Simulation summary

wurtzite MgSe (P63mc) / DFT (PBEsol) / volume per atom 26 Å³/atom
RbPt2Se3 (R-3m) / DFT (PBEsol) / volume per atom 27 Å³/atom
BiScO3 (R3c) / DFT (PBEsol) / volume per atom 13 Å³/atom; vs observed: BiScO3 (C2): volume = 13.73 Å³/atom (diffraction)
CdSiN2 (I-42d), at p = 2 GPa / SCAN+rVV10 / volume per atom 12 Å³/atom